Simulation summary

| formula | space group | method | result | measured |
|---|---|---|---|---|
| rutile SnO2 | P42/mnm | B3LYP | effective isotropic shear modulus μ 97.1 GPa; E (polycrystalline average) 249 GPa; orientation-averaged Poisson's ratio 0.284; elastic tensor component C$_{11}$ 240 GPa; elastic tensor component C$_{12}$ 155 GPa; elastic tensor component C$_{13}$ 140 GPa | shear modulus = 101.7 GPa, Young's modulus = 262 GPa (single crystal, Voigt-Reuss-Hill average of ultrasonic elastic constants), Poisson's ratio = 0.29 (298 K), C11 = 261.7 GPa (cassiterite (rutile structure), 298 K), C12 = 177.2 GPa (cassiterite (rutile structure), 298 K), C13 = 155.5 GPa (single crystal) |
| gamma-AgI | - | GGA-PBEsol | static dielectric constant ε$_0$ 7.2 | static permittivity = 10 (sphalerite) |